Calculated properties

Compound & Symmetry & System & Functional & Remark & Result & observed \\
\hline
HfSnS$_2$Se$_2$ & - & two-dimensional structure, +1.5% uniaxial strain in its plane, at right angles to a shortest lattice vector & PBEsol & - & workfunction 5.85 eV & - \\
LaLuSi2O7 & C2 & on the lattice of YLuSi2O7 & PBEsol & - & theoretical band gap E$_g$ 4.75 eV & - \\
GeSi$_2$O$_6$ & C222, #21 & -1.5% uniaxial strain along [001] & PET-OMAD-S (machine-learned potential) & - & strain energy 0.767 meV/atom; uniaxial stress σ (positive in tension) -1.093 GPa & - \\
indium copper oxide (InCuO) & C2/c, #15 & - & RPBE & - & N(E) within ~0.4 eV of E$_F$ 0.199 states/eV per atom & - \\
As2Se3 & - & sheet, -0.8% uniaxial strain along a shortest lattice vector & PBEsol & - & strain energy 0.111 meV/atom; in-plane uniaxial stress (+ tensile, − compressive) -0.093 N/m & - \\
Mg2GaAl3O8 & Cm & +2.4% uniaxial strain along [010] & PBEsol & - & average electron effective mass 0.33 m0 & - \\
CdPbSn & Fmmm & - & MACE-MPA-0 (machine-learned potential) & - & enthalpy of formation 0.05 eV per atom & - \\
yttrium scandium aluminum nitride (Y$_2$ScAlN$_4$) & R3m, #160 & - & PET-OMat-S (machine-learned potential) & - & volume per atom 12.3 Å³ per atom & - \\
Ru$_4$Pt intermetallic & P-3m1, #164 & - & r²SCAN & - & theoretical band gap E$_g$ 0.00 eV & - \\
ordered W$_{0.5}$Mo$_{0.5}$S$_2$ & P-6m2, #187 & - & r²SCAN+rVV10 & - & theoretical minimum direct energy gap 1.585 eV & W0.5Mo0.5S2 (alloy, 2H, P63/mmc): smallest direct gap = 1.94 eV (80 K, reflectance spectroscopy) \\
barium manganese arsenide & I4/mmm, #139 & at 20 GPa & PBEsol & - & N(E) within ~0.2 eV of E$_F$ 0.633 states/eV per atom; spin polarization around the Fermi energy -6.67 %; highest spin magnetic moment among all atomic sites 1.589 μ_B & BaMn2As2 (tetragonal ThCr2Si2-type, I4/mmm) at ambient pressure: ordered moment = 3.88 μB (for Mn, 10 K, neutron powder diffraction) \\
diruthenium phosphide & Fm-3m, #225 & - & PBE & - & K$_0$ 243 GPa & - \\
SnGeSi$_2$O$_8$ & C2, #5 & +2.4% biaxial strain in the (100) plane & HSE06@PBE & - & theoretical band gap E$_g$ 5.14 eV & - \\
ordered Ge$_{0.25}$Si$_{0.75}$ & C2, #5 & -1.5% biaxial strain in the (001) plane & PBEsol & - & softest optical mode frequency at q = 0 (negative if unstable) 83.07 cm^-1 & - \\
Hf2ZrSe6 & P-3m1 & - & PBE+D3(BJ) & - & volume per atom 24.3 Å³ per atom & - \\
Y$_2$In$_2$AlGaN$_6$ & Pm, #6 & - & MACE-MPA-0+D3(BJ) (machine-learned potential) & - & G$_{Hill}$ 74.13 GPa; Hill-averaged Young's modulus 194.0 GPa; ν$_{VRH}$ 0.308; v$_L$ (polycrystal) 6.267 km/s; speed of sound (shear waves, polycrystal) 3.298 km/s; Debye temperature Θ$_D$ from the average sound velocity 480.3 K & - \\
SZO & Imma, #74 & - & rev-vdW-DF2 & doubtful: it includes the strain energy of another functional's geometry & energy relative to the Pm-3m phase -47.32 meV/atom & - \\
PbGeCTe & - & two-dimensional structure, -1% biaxial strain in its plane & LDA & - & theoretical band gap E$_g$ 0.00 eV & - \\
HfSeO & - & two-dimensional structure, +2% biaxial strain in its plane & PBEsol & without LO-TO splitting & highest optical phonon frequency at Γ 436 cm^-1 & - \\
magnesium tin sulfide (MgSnS$_3$) & P1, #1 & - & LDA & - & theoretical minimum direct energy gap 0.789 eV & - \\
Si2CGe & R3m & - & PBE+D3 & - & N(E) within ~0.2 eV of E$_F$ 0.094 states/eV per atom & - \\
titania & Fd-3m, #227 & +1.2% biaxial strain in the (001) plane & PBE & doubtful & direction-averaged hole mass m$_h$ (harmonic mean) 1.304 m0 & unstrained TiO2 (anatase, I41/amd): hole mass = 0.8 m_e (298 K) \\
ordered MnS$_{0.5}$Se$_{0.5}$ & C222, #21 & - & HSE06 & - & magnetic moment per atom 0.00 μ_B/atom & - \\
HfSSe & P3m1, #156 & - & PBE+D3(BJ) & - & static dielectric constant κ 35.4 & HfSSe (CdI2 type, P-3m1): static permittivity = 37 (in the basal plane, 298 K, from oscillator fit to reflectance, infrared reflectance) \\
HgPd2Sc & #225 & keeping the Pd2AuHg lattice & PBE & - & N(E) within ~0.2 eV of E$_F$ 0.590 states/eV per atom & - \\
ordered GaSb$_{0.75}$As$_{0.25}$ & P3m1, #156 & - & PET-MAD-S 1.6 (machine-learned potential) & - & volume per atom 27.4 Å³ per atom & - \\
Ta$_2$Nb$_2$CN$_3$ & I4/mmm, #139 & +3% biaxial strain in the (001) plane & revTPSS & - & theoretical band gap E$_g$ 0.00 eV & - \\
ordered Sn$_{0.25}$Si$_{0.25}$Ge$_{0.5}$ & P3m1, #156 & +1% biaxial strain in the (0001) plane & PBE & - & theoretical band gap E$_g$ 0.00 eV & - \\
barium vanadium ruthenium oxide (Ba$_2$VRuO$_6$) & Fmmm, #69 & - & r²SCAN & - & magnetic moment per atom 0.00 μ_B/atom & - \\
Pb2Hf2N3F3 & Pmmm & at 12 GPa & PBE & - & volume per atom 14.0 Å³ per atom & - \\
titanium tungsten oxide (TiWO$_5$) & Pmc2$_1$, #26 & - & PET-OMAD-S (machine-learned potential) & - & softest optical mode frequency at q = 0 (negative if unstable) 11.53 cm^-1 & - \\
selenospinel CuRh$_2$Se$_4$ & - & -1% biaxial strain in the (110) plane & PBEsol & doubtful: the average over energy may be far from the value at the Fermi level itself, and can even change the other way & N(E) within ~0.4 eV of E$_F$ 0.433 states/eV per atom & - \\